Simulation summary

Within DFT-LDA, alpha-GeSe in Pnma (-3% biaxial strain in the (100) plane) is found to have a volume of 21 Å³/atom. Measurements on unstrained GeSe (Pnma) find a volume of 22.91 Å³/atom (diffraction).
CuIn2LiSe4 in I-4, #82 (biaxially strained by -1.2% in the (001) plane) was studied in DFT (PBE) (remark: without LO-TO splitting), where its highest zone-center phonon equals 349 cm-1.